Simulation summary

Compound; Symmetry; Case; Method; Remark; Calculated smallest direct gap [eV]; measured
AgKCl2; P-3m1; -; DFT (r2SCAN); -; 3.250; -
GaInPAs; P3m1; (11-20) plane strained biaxially by +0.5%; PBE0@PBE; -; 1.671; -
ordered SnS1.5Se0.5; Pmc2_1; -1% strain applied along the [010] axis; HSE06@PBE; -; 1.506; -
TiZrSr2O6; P4mm; -; GW (G0W0@PBE); -; 4.155; -
Sn3GeSi2N8; Pm; (001) plane strained biaxially by -2.4%; PBE+D3; -; 1.217; -
GaCuSeTe; I2_12_12_1; -; HSE06+D3(BJ)-ATM; -; 1.265; GaCuSeTe (I-42d): band gap = 1.4 eV (film, optical transmittance and reflectance)
tetragonal BaTiO3; P4mm; +0.5% uniaxial strain along [100]; hybrid DFT (HSE06); -; 3.635; unstrained BaTiO3 (P4mm): smallest direct gap = 3.05 eV (298 K, optical absorption)
chalcopyrite GaAgSe2; -; -; PBE0@PBE; -; 1.904; band gap = 1.7 eV (optical absorption edge)
cubic perovskite SnPbO3; Pm-3m; starting symmetry: Pmmm; GW (G0W0@PBE); -; 3.774; SnPbO3 (Fd-3m): band gap = 2.8 eV (powder, UV-vis diffuse reflectance)
AlYN2; P4/mmm; -; GW (G0W0@PBE); -; 0.816; -
Si5GeN8; Pm; +2% biaxial strain in the (001) plane; PBE0@PBE; -; 6.125; -
ordered Mg0.25Zn0.75O; P3m1; +1.6% strain applied along the [1-100] axis; HSE06@PBE; -; 3.051; Mg0.25Zn0.75O (alloy, P63mc): band gap = 3.83 eV (film, optical absorption)
SnZrHfGeO8; Pm; -0.5% strain applied along the [001] axis; DFT-PBEsol; -; 2.055; -
HfSiC2; P3m1; -; DFT-PBE; -; 1.201; -
AlInPSb; Pmm2; +2.4% strain applied along the [001] axis; GW (G0W0@PBE); -; 0.579; -
TiZr2HfO8; C222; -1.6% strain applied along the [001] axis; PBEsol0; -; 5.362; -
ZnSiN2; P3m1; under uniaxial strain of +1% in the [0001] direction, other dimensions fixed; DFT (LDA); -; 0.796; -
GaIn2BiO6; R3; -; mBJ; -; 3.413; -
Sr2HfSnO6; C2/m; -1% biaxial strain in the (001) plane; TPSS; -; 4.203; -
AsInS2Te; Imm2; -; DFT (r2SCAN); -; 0.241; -
wurtzite CuCl; P6_3mc; -; hybrid DFT (HSE06); -; 2.371; CuCl (F-43m): band gap = 3.4 eV (direct)
brookite TiO2; Pbca; -4.5% biaxial strain in the (001) plane; GFN1-xTB (tight binding); -; 2.095; unstrained TiO2 (brookite, Pbca): band gap = 3.2 eV (approximate)
ordered GeS0.5Se0.5; -; two-dimensional crystal, +4.8% equibiaxial in-plane strain; HSE06@PBE; -; 2.103; -
PbBr2; Cmce; under biaxial strain of +1% in the (001) plane, other dimensions fixed; GW (G0W0@LDA); -; 3.885; unstrained PbBr2 (Pnma): band gap = 4.1 eV (8 K, two-photon excitation spectroscopy)
SnPb2S2Se; Imm2; +1% strain applied along the [100] axis; rSCAN; doubtful: the gap is so narrow that the bands may be crossed or inverted; 0.081; -
ordered AlAs0.25Sb0.75; Cm; (010) plane strained biaxially by -1.5%; PBE0; -; 2.034; -
Ba3Pb3V4S16; C2/m; -; hybrid DFT (HSE06); -; 1.867; -
HfSiO4; F-43m; (001) plane strained biaxially by -1%; GW (G0W0@LDA); -; 7.306; -
CuNaO; I4/mmm; -; PBE0; -; 3.566; -
Zn2MgSe3; P3m1; -; HSE06@PBE; -; 2.534; -
Sc2SeTe2; -; two-dimensional crystal, ΔL/L0 = +3% along the in-plane direction orthogonal to a shortest lattice vector, other dimensions clamped; DFT-PBE; -; 1.060; -
ordered Cd0.5Zn0.5O; P3m1; [0001]–[1-100] shear strain: +3%; PBE0; -; 1.957; -